Calculations on Cd2Fe2Ge2N (C2/m) with MS-PBEl (remark: doubtful: it includes the strain energy of another functional's geometry) yield a formation enthalpy of 0.29 eV/atom.
With PBEsol, we obtain for K3InH2F4 (C2/m) an effective mass of electrons of 1.42 m0.
Calculations on ZrPd2NiSi4 (Pm) (biaxial ε∥ = +1.5%, (100) plane) with r2SCAN yield a calculated bandgap of 0.00 eV.
Calculations on MoIrCo5Al (Amm2) (biaxial ε∥ = -1%, (100) plane) with GAM yield an E_strain of 4.733 meV per atom and a mean in-plane normal stress in the tension-positive convention of -5.429 GPa.
Calculations on In2ZrBr6 (R-3) with LDA (remark: doubtful: it includes the strain energy of another functional's geometry) yield a formation enthalpy of -1.48 eV/atom.
With r2SCAN, we obtain for nickel germanide (C2/m) (biaxial ε∥ = +0.5%, (001) plane) a calculated bandgap of 0.00 eV.
With PBEsol, we obtain for Zr2FeIn3 (P63/mmc) (remark: not the ground state) a bulk modulus B of 106 GPa.
Calculations on V2TaGe6 (C222) with HSE06 yield a DOS near EF (about ±0.2 eV) of 0.354 states/eV per atom.
With r2SCAN+D3(BJ)+SOC, we obtain for C2H6Se6 (P21/c) (uniaxial strain ∥ [010]: -1.5%) an effective mass of electrons of 1.39 m0.
Calculations on Sn2TeSe6 (P-31m) with r2SCAN+D3(BJ) yield an elastic stiffness constant C13 of 12.31 GPa, an elastic stiffness constant C33 of 27.94 GPa, an elastic stiffness constant C44 of 8.77 GPa and an isotropic Poisson ratio (VRH) of 0.269.
Calculations on UPS (P4/nmm) with PBEsol+U yield a net magnetic moment μ of 0.72 μB per atom. In the lab, UPS (P4/nmm) shows a saturation moment per atom of 0.3467 μB (5 K, spontaneous moment from easy-axis magnetisation).
With OFR2, we obtain for Ti2CrN3 (I4/mmm) (biaxial ε∥ = -2.25%, (001) plane) a DOS near EF (about ±0.2 eV) of 0.332 states/eV per atom, a spin polarization near the Fermi level of -26.95 %, a maximum site-projected spin moment of 2.124 μB, an E_strain of 20.99 meV per atom and a mean in-plane normal stress in the tension-positive convention of -17.42 GPa.
Calculations on ilmenite nickel(II) titanate (external pressure of 12 GPa) with r2SCANh yield a maximum site-projected spin moment of 1.678 μB. As measured, NiTiO3 (R-3) at ambient pressure has an ordered moment of 2.3 μB (for Ni, neutron diffraction).
Calculations on BaSr2S3 (C2/m) with rev-vdW-DF2 yield a ΔE relative to the Immm configuration of -4.053 meV per atom.
Calculations on HfPd4Ga3 (R-3m) with PET-OMAD-S (machine-learned potential) yield an arithmetic mean of the Voigt and Reuss shear moduli of 29.33 GPa, a Hill-averaged Young's modulus of 82.51 GPa, an elastic stiffness constant C11 of 212.4 GPa, an elastic stiffness constant C12 of 124.5 GPa, an elastic stiffness constant C13 of 122.6 GPa and an elastic stiffness constant C33 of 172.1 GPa.
Calculations on AgAlSnO4 (I-4) with PBEsol yield a formation enthalpy of -1.63 eV/atom.
With PBEsol, we obtain for Ag2Cu2Al (Imm2) a DOS near EF (about ±0.2 eV) of 0.267 states/eV per atom.
Calculations on CCl3F3Si (C2/m) with HSE06+D3 yield a calculated smallest direct gap of 7.931 eV.
With HSEsol, we obtain for C18H12N2Se2 (C2) a calculated smallest direct gap of 3.601 eV and a direction-averaged hole mass mh (harmonic mean) of 2.079 m0.
With r2SCAN+SOC, we obtain for La4FeCuCo2Ge8 (Cm) (biaxial ε∥ = -1.5%, (001) plane) a DOS near EF (about ±0.4 eV) of 0.497 states/eV per atom.
With HSE06, we obtain for Y5CoAg4 (P4/mmm) (remark: doubtful: it includes the strain energy of another functional's geometry) a formation enthalpy of -0.35 eV/atom.
Calculations on RhNiZnGa (F-43m) (+3.6% biaxial (110) strain at constant perpendicular cell length) with OFR2 yield a calculated bandgap of 0.00 eV.
With PBEsol, we obtain for Na3ReO4 (Imm2) (remark: doubtful) a direction-averaged hole mass mh (harmonic mean) of 1.697 m0.
With PBEsol, we obtain for CsRbLa2O4 (P-6m2) a formation enthalpy of -2.68 eV/atom.
With PET-OMat-S+D3(BJ) (machine-learned potential), we obtain for NaBaZnSb (F-43m) a polycrystalline longitudinal elastic wave velocity vl of 2.978 km s⁻¹, a transverse elastic wave velocity in the polycrystal of 1.561 km s⁻¹ and a Debye temperature (elastic) of 166.5 K.
With HSE06+D3(BJ), we obtain for C3H3BrN2S3 (P21/m) a calculated bandgap of 2.25 eV.
With OFR2, we obtain for FeCu2Al4 (R3m) a calculated bandgap of 0.00 eV.
With optB88-vdW, we obtain for Si3C2Sn (P3m1) (external pressure of 4 GPa) a calculated bandgap of 0.00 eV.
Calculations on BaMgAg2Al (C2) with PET-OMAD-S (machine-learned potential) yield an arithmetic mean of the Voigt and Reuss shear moduli of 12.67 GPa, a Hill-averaged Young's modulus of 34.74 GPa, a highest Γ-point phonon frequency of the simulation cell of 237.6 cm⁻¹, a ΔE relative to the I-4m2 configuration of 1.043 meV per atom, an isotropic Poisson ratio (VRH) of 0.370 and a polycrystalline longitudinal elastic wave velocity vl of 3.334 km s⁻¹.
Calculations on Au2Co2TeO6 (C2/m) (with the lattice vectors of Ag2Co2TeO6) with r2SCAN+rVV10 yield a maximum site-projected spin moment of 2.655 μB.
With HSE06+D3(BJ), we obtain for Hf2Ti2SnS10 (C2/m) a calculated bandgap of 1.24 eV.
With PBEsol, we obtain for BaGe2As2 (P42mc) an atomic volume of 26.4 Å³/atom. Measurements on it find a volume of 26.26 Å³/atom (diffraction).